RbCdScN$_{2}$ in P$\bar{4}$m2 (at the lattice parameters of RbMgScN$_{2}$) was studied in B3LYP, where its calculated minimum direct band gap equals 2.756 eV.

Within DFT-PBE, EuCO3 in R3m is found to have a V/N of 13.2 Å³ per atom.

Within DFT-PBEsol, IrPt2NiSi4 in Pm (-3% biaxial strain in the (100) plane) is found to have a V/N of 13.6 Å³ per atom.

Mg$_{2}$Zn$_{2}$S$_{2}$SeTe in P1 was studied in DFT-PBE, where its V/N equals 24.8 Å³ per atom.

Experimentally, P2O5 (Fdd2) has a volume of 12.45 Å³/atom (diffraction). Within DFT-PBEsol, P2O5 in Fdd2 is found to have a V/N of 12.9 Å³ per atom.

Within DFT-PBEsol, Ta4Si3Ge in Pmmm is found to have a crystal density of 11.68 g/cm^3, an average distance from each atom to its closest neighbor of 2.578 angstrom, a lattice parameter a of 3.537 angstrom, a lattice parameter b of 4.678 angstrom, a unit-cell edge length c of 7.566 angstrom and a mean distance d$_{avg}$ of the 12 nearest atoms from the Ta site of 2.844 angstrom.

Experiment gives Ti (Im-3m) a volume of 17.68 Å³/atom (298 K, diffraction). Within DFT (LDA), beta-titanium is found to have a V/N of 15.8 Å³ per atom.

ZrTa$_{3}$Si$_{4}$ in Pmm2 was studied in DFT-r2SCAN, where its mean density of states in a window of roughly ±0.2 eV centred on E$_{F}$ equals 0.421 states/eV per atom.

ReWS$_{3}$Se in P3m1 was studied in DFT-HSE06, where its calculated energy gap equals 0.00 eV.

BaAg$_{2}$SnS$_{4}$ in I222 (+2.25% [100]/[010] shear strain) was studied in CHGNet 0.3.0 (machine-learned potential), where its E(ε) − E(0) equals 0.419 meV atom⁻¹ and its shear component of the stress tensor equals 0.236 GPa.

Within PW91, Sn$_{4}$SiGe$_{3}$ in Cm is found to have a V/N of 29.6 Å³ per atom.

LiBiGe$_{2}$O$_{6}$ in P4/mmm (at 9 GPa) was studied in PET-OMat-S (machine-learned potential) (remark: without LO-TO splitting), where its highest Γ-point phonon frequency equals 889 cm^-1.

YScAlN$_{3}$ in P3m1 (biaxially strained by +1% in the (0001) plane) was studied in DFT-PBEsol, where its V/N equals 11.4 Å³ per atom.

When YPtBi (F-43m) is measured, the Debye temperature is 222 K (single crystal, calorimetric, relaxation calorimetry). half-Heusler yttrium platinum bismuthide was studied in PET-OMat-S (machine-learned potential), where its longitudinal sound velocity v$_{l}$ (polycrystalline) equals 3.570 km/s, its speed of sound (shear waves, polycrystal) equals 1.995 km/s and its Debye temperature derived from elastic moduli equals 224.4 K.

Within MACE-MPA-0 (machine-learned potential), Mg$_{2}$ScTaO$_{6}$ in Pmm2 is found to have a V/N of 14.0 Å³ per atom.

Within DFT-r2SCAN, HVO$_{2}$ in Cmcm is found to have a net spin moment of 0.50 μB per atom.

6H-germanium carbide in P6$_{3}$mc (initialized in form 1 of P63mc) was studied in r²SCAN+SOC, where its V/N equals 11.9 Å³ per atom.

Nb$_{3}$Mo$_{3}$Co$_{7}$ in R3m (uniaxial [0001] strain of +2%, laterally clamped) was studied in DFT-PBE, where its mean density of states in a window of roughly ±0.4 eV centred on E$_{F}$ equals 1.324 states/eV per atom, its E(ε) − E(0) equals 7.188 meV atom⁻¹ and its uniaxial stress σ (positive in tension) equals 8.400 GPa.

Within PET-OMat-S (machine-learned potential), Sn$_{3}$Ge$_{3}$Si$_{4}$ in Imm2 is found to have an E$_{form}$ of 0.11 eV atom⁻¹.

Ga$_{5}$P$_{3}$As$_{2}$ in R3m (biaxially strained by +2.4% in the (0001) plane) was studied in PET-MAD-S 1.6+D3(BJ) (machine-learned potential), where its V/N equals 21.7 Å³ per atom.

Within PBE+rVV10L, PAsO$_{4}$ in Pnma (-2.4% equibiaxial strain in (001), other strain components zero) is found to have an electron effective mass of 1.08 m_e.

Experiment gives unstrained ZnO (wurtzite, P63mc) a hole mass of 0.59 m_e (single value). Within PBE+D3(BJ), B1 zinc(II) oxide (+1.6% equibiaxial strain in (001), other strain components zero) is found to have a hole effective mass (harmonic mean over directions) of 0.774 m_e, an E(ε) − E(0) of 5.657 meV atom⁻¹ and a mean in-plane stress σ$_{∥}$ (positive = tensile) of 5.433 GPa.

zirconium titanate (ZrTiO$_{4}$) in P2/c was studied in PET-OMat-S (machine-learned potential), where its lowest q = 0 optical phonon frequency ν$_{opt}$ (minus sign if imaginary) equals 109.7 cm^-1.

Within DFT-r2SCAN, kappa-Fe3AlC in Pm-3m is found to have a mean density of states in a window of roughly ±0.2 eV centred on E$_{F}$ of 0.648 states/eV per atom, a spin polarization P close to the Fermi level of -53.57 % and a max. atomic spin moment m$_{s}$ of 2.068 μ_B.